DFT results

## MnFeS₂ (space group #115), -1% (001) biaxial strain
TM results
remark: not the ground state; doubtful
net magnetic moment μ: 0.25 μB/atom

## Zn₃PrBi₂ (space group #164), +2.4% (0001) biaxial strain
DFT-HSE06 results
net magnetic moment μ: 0.35 μB/atom

## CuNb₂O₆ (space group #136)
r2SCAN+rVV10 results
net magnetic moment μ: 0.11 μB/atom

## MgCdCoAs2O8 (space group P1), +1.6% biaxial strain in the (001) plane, other dimensions held
DFT-HSE06 results
net magnetic moment μ: 0.23 μB/atom

## NaCrHfTe₄ (space group #8), FM
DFT-HSE06 results
net magnetic moment μ: 0.43 μB/atom

## LaFeN2 (space group P3121)
DFT-r2SCAN results
net magnetic moment μ: 0.71 μB/atom

## B20 MnSi, +0.5% axial strain in the [001] direction
DFT-PBEsol results
net magnetic moment μ: 0.46 μB/atom
measured: unstrained MnSi (cubic B20, P213): saturation moment per atom = 0.2 μB (single crystal, SQUID magnetometry)

## V₂FeCu₅ (space group #115)
DFT (LDA) results
net magnetic moment μ: 0.09 μB/atom

## HfTiVTe6 (space group P3m1)
vdW-DF-C09 results
net magnetic moment μ: 0.14 μB/atom

## YMnC2 (space group Cmcm), spins up-up-down-down
HSEsol results
net magnetic moment μ: 0.00 μB/atom

## Co₂Al₃ (space group #139)
DFT-HSE06 results
net magnetic moment μ: 0.25 μB/atom

## Mn2CoMg (space group F-43m)
DFT-r2SCAN results
remark: not the ground state
net magnetic moment μ: 2.12 μB/atom

## Gd₂CN₂O₂ (space group #164)
SCAN0 results
net magnetic moment μ: 2.00 μB/atom

## RuNi₃Cu₂ (space group #156)
BLYP results
net magnetic moment μ: 0.24 μB/atom

## CoTl₂ (space group #70)
DFT-r2SCAN results
net magnetic moment μ: 0.55 μB/atom

## Sr₂PdCoSi₂ (space group #115)
MS-PBEl results
net magnetic moment μ: 0.15 μB/atom

## UNiP₂ (space group #129), +1.5% (001) biaxial strain
DFT-r2SCAN results
net magnetic moment μ: 0.35 μB/atom

## C₁₂H₁₂Cl₄CuN₂ (space group #2)
r2SCAN+D3(BJ) results
net magnetic moment μ: 0.03 μB/atom

## FeAg₃F₇ (space group #65)
LAK results
net magnetic moment μ: 0.36 μB/atom

## MgBeMn2Te4 (space group Cm), +3% uniaxial strain along [010]
r2SCAN50 results
net magnetic moment μ: 0.00 μB/atom

## Rh₅Co (space group #164), +1% (0001) biaxial strain
DFT-PBEsol results
net magnetic moment μ: 0.32 μB/atom

## CoNi₂Ge (space group #123), in the CoNi₂Sn lattice
v2-sregTM results
net magnetic moment μ: 0.32 μB/atom

## CoPSiO (space group #26)
DFT-HSE06 results
net magnetic moment μ: 0.50 μB/atom

## Rh₄Fe (space group #166), at 12 GPa
TASK results
remark: doubtful: the run may have ended in a false, metastable or unconverged electronic or spin state
net magnetic moment μ: 0.68 μB/atom